First-principles data

According to GGA-PBEsol, the (010) surface of WP2 in Cmc21 (5.6 Å film) has a surface energy of 1.65 J/m2.
According to r2SCAN+D3(BJ), β-LiAsSe2(010) (8.1 Å thick layer) has an ionization energy of 5.49 eV.
According to GGA-PBEsol, orthorhombic InY4N5(010) in Immm (4.8 Å thick layer) has an electron affinity of 2.29 eV.
According to GGA-PBEsol, trigonal GeSi2C2Sn in P3m1 has a lattice constant a of 3.482 Å and a lattice constant c of 17.57 Å.
In experiments on undoped CeO2 (Fm-3m), the band gap is 3.2 eV (approximate value). According to PBEsol0, a Nd substitutional on Ce in ceria (CeO2) in Fm-3m (1/8 substitution) (remark: doubtful) has a calculated widest gap near the Fermi level of 3.490 eV.
According to r2SCAN+rVV10, orthorhombic V2WHfO8 in Pmmm has a net moment of 0.28 μB/atom.
According to MACE-MPA-0 (machine-learned potential), tetragonal Zn5Se4Te in I-4m2 has an energy of formation of -0.66 eV/atom.
According to revPBE, the (001) surface of Nb in Im-3m (21.5 Å film) has a density of states within about 0.2 eV of the Fermi level of 1.341 states/eV per atom.
According to PBE+D3(BJ), a 2D sheet of trigonal MoSTe in P-3m1 (N = 4 layers) has a cleavage energy of 0.53 J/m2.
According to r2SCAN+D3(BJ), a (110) film of CdSe (about 9 Å thick, with S for the outermost Se) has a calculated smallest direct gap of 1.811 eV.
According to GGA-PBEsol, a Ga substitutional on Si (site 2 of 2) in trigonal HfSiC2 in P3m1 (1/8 substitution) (remark: doubtful: the moment doesn't fit the electron count, so bands are partly filled on this k-mesh) has a net spin moment of the cell of 0.504 μB and a largest spin moment on one atom of 0.087 μB.
At the LDA level, a neutral Mg vacancy (next to 12 Cu and 4 Mg) in Mg3CdCu8 in P-4m2 (24-atom cell, from the pure elements) (remark: doubtful: it includes the strain energy of another functional's geometry) shows a defect formation energy of 1.76 eV.
According to HSE06, a 2D sheet of Ge4H (Br substitution at the outermost H sites) has a calculated band gap of 0.68 eV.
At the r²SCAN level, a P substitutional on O (next to 1 Ge, 1 Si and 1 Ti) in orthorhombic SnGeTiSiO8 in Imm2 (1/24 substitution) shows a calculated widest gap near the Fermi level of 1.160 eV and a calculated gap between filled and empty levels of 1.160 eV.
According to GGA-PBEsol, rhombohedral NiS(11-20) (18.8 Å thick layer) has a surface energy of 0.81 J/m2.
According to SCAN, a Sb substitutional on Mg in trigonal Mg2SrAs2 in P-3m1 ((0001) biaxial strain ε∥ = -3% (ordered-cell indexing), 1 of 12 sublattice sites) (remark: doubtful: it includes the strain energy of another functional's geometry) has a substitution energy of 3.23 eV.
At the MACE-MPA-0 (machine-learned potential) level, orthorhombic Al2BaSi2(010) in Pnma (6.4 Å thick layer) shows a surface energy of 0.76 J/m2.
At the GGA-PBE level, L12 Cu3Au(111) (4.3 Å thick layer) (remark: doubtful: it includes the strain energy of another functional's geometry) shows a surface energy of 0.98 J/m2.
At the r²SCAN level, a Co substitutional on Ni in rhombohedral Bi2NiPdY2 in R3m (1/4 substitution) shows a substitution energy of 1.06 eV.
According to GGA-PBE, N substituting for O (site 4 of 5) in AlPb2NbO6 in Pmm2 (16.7% N) has a lattice constant a of 4.024 Å, a lattice constant b of 7.873 Å, a lattice constant c of 4.015 Å, a mean distance from the doped site to its 2 nearest neighbours of 2.012 Å and a change in volume per atom of 0.665 %.
In the lab, Ti2ThO6 (C2/m) shows a formation enthalpy of -3095 kJ/mol, or -3.5642 eV/atom (brannerite, drop solution calorimetry). At the r²SCAN level, monoclinic Ti2ThO6 in C2/m shows an energy of formation of -3.62 eV/atom.
According to PET-MAD-S 1.6 (machine-learned potential), monoclinic KSbSe2(001) in P2/c (18.8 Å thick layer) has a surface energy of 0.15 J/m2.
At the GGA-PBEsol level, As substituting for Sn in Fe3Sn in Fm-3m (1 in 8) shows a substitution energy of -0.74 eV.
According to r2SCAN+rVV10, a neutral vacant Pt site (next to 1 Ge, 2 Pd, 2 Pt and 5 Si) in monoclinic PdPt3GeSi3 in Pm (periodic cell with 32 atoms) has a density of states within about 0.4 eV of the Fermi level of 0.253 states/eV per atom.
At the PW91 level, orthorhombic PbSn2Si in Pmm2 shows a density of states within about 0.4 eV of the Fermi level of 0.170 states/eV per atom.
According to GGA-PBE, Mn substituting for Al in B2 NiAl in Pm-3m (1 in 16) has a substitution energy of 1.07 eV.
Experiment gives Zr (α (hcp), P63/mmc) a mean surface energy of 1.9 J/m². According to PET-MAD-S 1.6 (machine-learned potential), α-Zr(10-11) (9.9 Å thick layer) has a surface energy of 1.77 J/m2.
According to r²SCAN, a Te substitutional on As in CuPt-ordered Ga2PAs (1/7 substitution) (remark: doubtful: it includes the strain energy of another functional's geometry) has a substitution energy of 1.44 eV.
According to PBE0@PBE, a 2D sheet of tetragonal SnPbO2 in P4/nmm (N = 2 layers) has a calculated smallest direct gap of 3.835 eV.
According to GGA-PBE, a P substitutional on S in wurtzite ZnS (1/18 substitution) has a substitution energy of 2.39 eV.
According to GGA-PBEsol, the (010) surface of HfZrNbN3 in Imm2 (4.5 Å film) has a work function of 2.41 eV.
In the lab, the (10-10) surface of GaN (P63mc) shows an electron affinity of 4.06 eV ((10-10) face, scanning tunnelling spectroscopy in vacuum). At the PBE0@PBE level, α-GaN(10-10) (8.3 Å thick layer) shows an electron affinity of 3.34 eV.